Task: estimate the r2SCAN+rVV10 result for NaZr2S4 [R-3m, rhombohedral].
Answer: V/N 20.9 Å³ per atom

Task: estimate the DFT (r2SCAN) result for CuFeVO5 [C2/c, monoclinic].
Answer: V/N 12.1 Å³ per atom

Task: estimate the DFT (r2SCAN) result for Co2Cr3O8 [R-3m, rhombohedral].
Answer: V/N 10.4 Å³ per atom

Task: estimate the DFT (r2SCAN) result for KCoAs [P4/nmm].
Answer: V/N 27.0 Å³ per atom

Q: What does DFT (r2SCAN) give for CaSc2ZrN4 [I4/mmm, tetragonal]?
A: The V/N is 12.3 Å³ per atom.

Task: estimate the DFT (PBE) result for Fe3ScO6 [R3, rhombohedral].
Answer: V/N 10.6 Å³ per atom

Task: estimate the DFT (PBE) result for CaSO3 [P21/m].
Answer: V/N 13.2 Å³ per atom

Q: What does DFT (r2SCAN) give for Mn2TlP2 [I4/mmm, tetragonal]?
A: The V/N is 20.7 Å³ per atom.

Task: estimate the r2SCAN+U+rVV10 result for Cs2MnCrCl6 [I4/mmm, tetragonal].
Answer: V/N 26.4 Å³ per atom

Q: What does hybrid DFT (HSE06) give for AgBeAlTe3 [P2_1, monoclinic]?
A: The V/N is 27.7 Å³ per atom.

Task: estimate the hybrid DFT (HSE06) result for MoSi2O5(AsO4) [Ccc2, orthorhombic].
Answer: V/N 13.8 Å³ per atom

Task: estimate the r2SCAN+rVV10 result for BrCl3 [C2/m].
Answer: V/N 27.2 Å³ per atom

Q: What does DFT (r2SCAN) give for CeYGa4 [P6/mmm]?
A: The V/N is 21.7 Å³ per atom.

Q: What does DFT (r2SCAN) give for U2B2N [R-3m, rhombohedral]?
A: The V/N is 12.3 Å³ per atom.

Task: estimate the r2SCAN+rVV10 result for scheelite-type KTcO4.
Answer: V/N 16.2 Å³ per atom
Experiment gives KTcO4 (I41/a) a volume of 16.99 Å³/atom (diffraction).

Q: What does DFT (r2SCAN) give for K4CaU3O12 [Im-3m, cubic]?
A: The V/N is 15.9 Å³ per atom.
When it is measured, the volume is 15.76 Å³/atom (diffraction).